First-principles data

We ran PET-MAD-S 1.6 (machine-learned potential) on trigonal ordered Mg0.5Zn0.5Se [No. 156] and found that its lowest zone-center optical phonon frequency (negative if imaginary) is 57.10 cm⁻¹, its average κL at 300 K is 15.09 W m-1 K-1, its lattice thermal conductivity κ⊥ (normal to c) at 300 K is 15.80 W m-1 K-1, its c-axis component of the lattice thermal conductivity tensor at 300 K is 13.67 W m-1 K-1 and its directionally averaged lattice thermal conductivity at 300 K without isotope scattering is 16.22 W m-1 K-1.
We ran MACE-MPA-0 (machine-learned potential) on zinc-blende cadmium(II) telluride (+1.6% uniaxial strain along [110], other dimensions held) (remark: without LO-TO splitting) and found that its top zone-centre optical mode is 121 cm⁻¹. As measured, unstrained CdTe (F-43m) has a highest zone-centre phonon of 141 cm⁻¹ (Raman scattering).
When cubic NbCoNiAl [No. 216] (-1% uniaxial strain along [111]) is calculated with HSE, the average DOS within approximately ±0.2 eV of the Fermi level is 0.397 states/eV per atom, the electron spin polarization in an energy window around EF is -4.23 % and the maximum site-projected spin moment is 1.801 μB.
When tetragonal CaBeSe2 [No. 122] is calculated with GGA-PBEsol, the total (electronic + ionic) dielectric constant is 23.6.
When Al3N2P [P3m1] is calculated with HSE, the elastic stiffness constant C33 is 349.2 GPa, the elastic stiffness constant C44 is 63.27 GPa, the Voigt-Reuss-Hill Poisson ratio ν_VRH is 0.272, the empirical-model Hv is 11.54 GPa, the isotropic aggregate VP is 9.130 km/s and the transverse wave speed cT in a polycrystalline solid is 5.109 km/s.
We ran PBEsol+D3 on tetragonal B2PAs [No. 122] and found that its calculated lowest direct bandgap is 1.245 eV.
When tetragonal Be2Zn3S4Se [No. 119] is calculated with GGA-PBEsol, the elastic stiffness constant C13 is 64.19 GPa, the elastic stiffness constant C33 is 123.2 GPa, the elastic stiffness constant C44 is 55.52 GPa, the Voigt-Reuss-Hill Poisson ratio ν_VRH is 0.280, the isotropic aggregate VP is 5.922 km/s and the transverse wave speed cT in a polycrystalline solid is 3.272 km/s.
We ran HSE on monoclinic Cd6S2Te3Se [No. 8] and found that its calculated lowest direct bandgap is 0.964 eV.
We ran rev-vdW-DF2 on trigonal TaGeAs [No. 153] and found that its average DOS within approximately ±0.4 eV of the Fermi level is 0.452 states/eV per atom, its shear modulus (VRH average) is 70.57 GPa, its Hill-averaged Young's modulus is 181.2 GPa, its frequency of the highest optical mode at Γ in the computed cell is 227.8 cm⁻¹, its Voigt-Reuss-Hill Poisson ratio ν_VRH is 0.284 and its isotropic aggregate VP is 4.657 km/s.
We ran r²SCAN on monoclinic InAlBP3 [No. 8] and found that its formation energy per atom is -0.33 eV/atom.
When Si2N2O [Cmc21] (-1.5% uniaxial strain along [001], other dimensions held) is calculated with r²SCAN, the mean NN distance is 1.659 Å, the minimum first-shell distance around O is 1.625 Å and the longest O–neighbour distance in the first coordination sphere is 1.625 Å.
We ran r2SCAN+D4 on orthorhombic zinc orthosilicate [No. 36] and found that its hole effective mass (harmonic mean over directions) is 1.117 m_e.
We ran r²SCAN on orthorhombic CaMg2CdO4 [No. 65] (+3% biaxial strain in the (001) plane) (remark: doubtful: two programs disagree under PBEsol) and found that its lowest zone-center optical phonon frequency (negative if imaginary) is -116.4 cm⁻¹.
We ran HSE on monoclinic Mg2Sb2Se3SI2 [No. 8] and found that its calculated band gap is 1.93 eV.
We ran TM on Rb2AcYTe3S [Pm] and found that its hole effective mass (harmonic mean over directions) is 0.465 m_e and its mixing enthalpy with respect to P2/m Rb2AcYTe4 and P2/m Rb2AcYS4 is 38.92 meV per atom.
When tetragonal La2TiNbGe2 [No. 115] is calculated with HISS, the average DOS within approximately ±0.2 eV of the Fermi level is 0.530 states/eV per atom.
When rhombohedral Y2N [No. 166] is calculated with r2SCAN+D3(BJ), the lowest zone-center optical phonon frequency (negative if imaginary) is 33.68 cm⁻¹.
We ran r²SCAN on cubic CsRbO [No. 216] and found that its hole effective mass (harmonic mean over directions) is 2.682 m_e.
When monoclinic ZrTe2S6 [No. 12] is calculated with rVV10, the formation energy per atom is -0.58 eV/atom.
We ran CHGNet 0.3.0 (machine-learned potential) on orthorhombic TiMoGe2Si2 [No. 38] (+2% uniaxial strain along [001]) and found that its V/N is 15.0 Å3/atom.
When triclinic GaPOS3 [No. 1] (+2.4% uniaxial strain along [001]) is calculated with evGW@r2SCAN, the calculated lowest direct bandgap is 5.526 eV.
When hexagonal Y2Ni2Te [No. 187] is calculated with optPBE-vdW, the average DOS within approximately ±0.2 eV of the Fermi level is 1.178 states/eV per atom, the direction-averaged ωp is 2.832 eV, the ωp (basal plane) is 3.079 eV, the intraband plasma frequency ωp (E ∥ c) is 2.259 eV, the ρ0λ averaged over transport directions is 16.58 10⁻¹⁶ Ω m² and the ρλ figure of merit for basal-plane transport is 14.16 10⁻¹⁶ Ω m².
We ran LDA on tetragonal ScGaAlN3 [No. 107] (at 10 GPa) and found that its V/N is 9.2 Å3/atom.
When Ni2CuGa [P4/mmm] (+2.25% shear strain between [110] and [001]) is calculated with HSE (remark: doubtful), the average Fermi velocity is 5.641 10⁵ m/s.